Computed values

Co2LaSn2Zr (P-3m1) (on the lattice of LaZrCo2Ge2) was studied in r²SCAN (remark: without LO-TO splitting), where its top optical phonon equals 258 cm⁻¹.
ReSe3TeZr (P3m1) (at 4 GPa) was studied in rVV10 (remark: without LO-TO splitting), where its top optical phonon equals 269 cm⁻¹.
ordered Sr0.5Ca0.5Rh2Sn2 (Cmmm) (+1.5% uniaxial strain along [001]) was studied in r²SCAN (remark: without LO-TO splitting), where its top optical phonon equals 226 cm⁻¹.
GeHfMo (Pnma) (-0.5% biaxial strain in the (010) plane) was studied in PBEsol (remark: without LO-TO splitting), where its top optical phonon equals 314 cm⁻¹.
ordered K2NaAs0.5Sb0.5 (P-6m2) was studied in SevenNet-l3i5 (machine-learned potential) (remark: without LO-TO splitting), where its top optical phonon equals 168 cm⁻¹.
chalcopyrite P2SnZn (+0.8% uniaxial strain along [001]) was studied in HSE06 (remark: without LO-TO splitting), where its top optical phonon equals 359 cm⁻¹.
Ni2Sc2Sn (Immm) was studied in r²SCAN (remark: without LO-TO splitting), where its top optical phonon equals 252 cm⁻¹.
CuNbO3 (C2/m) (+2% biaxial strain in the (001) plane) was studied in MACE-MPA-0+D3(BJ) (machine-learned potential) (remark: without LO-TO splitting), where its top optical phonon equals 855 cm⁻¹.
PbSi3Sn4 (R3m) was studied in LDA (remark: without LO-TO splitting), where its top optical phonon equals 447 cm⁻¹.
Within PET-OMAD-S (machine-learned potential), Al2As2Sr (P63/mmc) (remark: without LO-TO splitting) is found to have a top optical phonon of 405 cm⁻¹.
Ta4W (R-3m) (-3% uniaxial strain along [11-20]) was studied in EAM (force field) (remark: without LO-TO splitting), where its top optical phonon equals 164 cm⁻¹.
Within PBEsol, Hf2NSn (R-3m) (remark: without LO-TO splitting) is found to have a top optical phonon of 548 cm⁻¹.
Within r2SCAN+rVV10, PtS3TeW (P3m1) (on the lattice of VPtS3Te) (remark: without LO-TO splitting) is found to have a top optical phonon of 344 cm⁻¹.
Within PBEsol, SnGe9 (Cm) (remark: without LO-TO splitting) is found to have a top optical phonon of 279 cm⁻¹.
Al2O4Sr (Pnma) was studied in r²SCAN (remark: without LO-TO splitting), where its top optical phonon equals 775 cm⁻¹.
When unstrained Cu2Se4SnZn (I-4) is measured, the highest zone-centre phonon is 236 cm⁻¹ (powder, Raman). kesterite-type Cu2Se4SnZn (+3% shear strain between [110] and [001]) was studied in r²SCAN (remark: without LO-TO splitting), where its top optical phonon equals 226 cm⁻¹.